Task: estimate the MACE-MPA-0 (machine-learned potential) result for AlIrMn₂ [No. 216].
Answer: volume 13.3 Å^3/atom

Task: estimate the GFN1-xTB (tight binding) result for In5As2P2Sb [P1].
Answer: volume 28.4 Å^3/atom

Task: estimate the MACE-MPA-0 (machine-learned potential) result for ZrPbO₃ [No. 161].
Answer: volume 15.1 Å^3/atom
Experimentally, ZrPbO3 (Pbam) has a volume of 14.27 Å³/atom (100 K, diffraction).

Q: What does PBEsol give for Al₅PSb₄ [No. 44]?
A: The volume is 27.3 Å^3/atom.

Q: What does r²SCAN+D3(BJ) give for GaIn₇Se₅S₃ [No. 6]?
A: The volume is 27.8 Å^3/atom.

Q: What does PET-OMat-S (machine-learned potential) give for NbB [No. 225]?
A: The volume is 12.4 Å^3/atom.
Measurements on NbB (Cmcm) find a volume of 11.39 Å³/atom (diffraction).

Task: estimate the PBEsol result for cubic ZrCaF₆.
Answer: volume 19.3 Å^3/atom

Q: What does PBEsol give for SnGe₃ [No. 44]?
A: The volume is 25.6 Å^3/atom.